| compound | symmetry | experiment | theory | cell volume per atom [Å³ per atom] |
|---|---|---|---|---|
| BaMnCr2O8 | C2/m | - | DFT-r2SCAN | 15.1 |
| Re₂Ir intermetallic | Pnma | - | DFT-r2SCAN | 14.4 |
| scandium cobalt silicide (Sc₃Co₂Si₃) | Cmcm | - | DFT-r2SCAN | 15.6 |
| RhPd3PtZn5 | R3m | - | DFT-r2SCAN | 13.8 |
| palladium hydride (PdH) | Fm-3m | volume = 8.52 Å³/atom (diffraction) | DFT-PBE | 8.8 |
| HgSeS₂ | C2 | - | r2SCAN+rVV10 | 24.2 |
| Zn₃Cs₂N₂S | P-62m | - | DFT-r2SCAN | 25.7 |
| BeMnF4 | I41/a | - | DFT-r2SCAN | 9.8 |
| Y₆NiTl₂ intermetallic | Immm | - | DFT-r2SCAN | 28.0 |
| sodium lithium sulfide (NaLiS) | P4/nmm | - | DFT-HSE06 | 17.4 |
| strontium cobalt hydride (Sr₂CoH₅) | I4mm | - | r2SCAN+rVV10 | 12.6 |
| LaMgAg2 | R-3m | - | DFT-r2SCAN | 24.0 |
| tantalum rhodium boride (TaRhB) | Pnma | - | DFT-PBE | 12.4 |
| Rb2MgCrF6 | P4/mmm | - | r2SCAN+U | 14.2 |
| Co₆RhPd intermetallic | P-6m2 | - | DFT-r2SCAN | 11.8 |
| Sc₂MgIn intermetallic | Fm-3m | - | DFT-r2SCAN | 22.3 |
| ThGeTe | P4/nmm | - | r2SCAN+rVV10 | 27.4 |
| Hf3Ta2Ir3 | P63/mcm | - | DFT-r2SCAN | 18.1 |
| cesium tin fluoride (Cs₃SnF₅) | Pc | - | r2SCAN+rVV10 | 23.5 |
| Co₃Ni intermetallic | Pm-3m | - | DFT-PBE | 10.9 |
| ilmenite-type TiSnO3 | R-3 | - | r2SCAN+rVV10 | 15.2 |
| Au₂MnGa intermetallic | I4/mmm | - | DFT-r2SCAN | 16.5 |
| NiMg₄SiH₄ | Pmm2 | - | DFT-r2SCAN | 12.8 |
| LaNi4Sn2 | I4/mcm | - | DFT-r2SCAN | 16.7 |
| titanium oxide (TiO₂) | Fd-3m | TiO2 (P42/mnm): volume = 10.40 Å³/atom (diffraction) | DFT-r2SCAN | 12.2 |
| Hf₂Ni₂Sn intermetallic | P4/mbm | - | DFT-r2SCAN | 16.7 |
| CsMn2AsS | P4/mmm | - | r2SCAN+rVV10 | 24.8 |
| ZnCaAsH | P3m1 | - | DFT-PBE | 17.3 |
| Cs2Co2O5 | R32 | - | r2SCAN+U | 22.2 |
| RhNaGeO₄ | Pmc2₁ | - | DFT-r2SCAN | 10.1 |
| Na2FeRhO4 | R-3m | - | r2SCAN+U | 10.7 |
| rubidium manganese chromium sulfide (Rb₂Mn₂CrS₄) | Ibam | - | DFT-r2SCAN | 24.4 |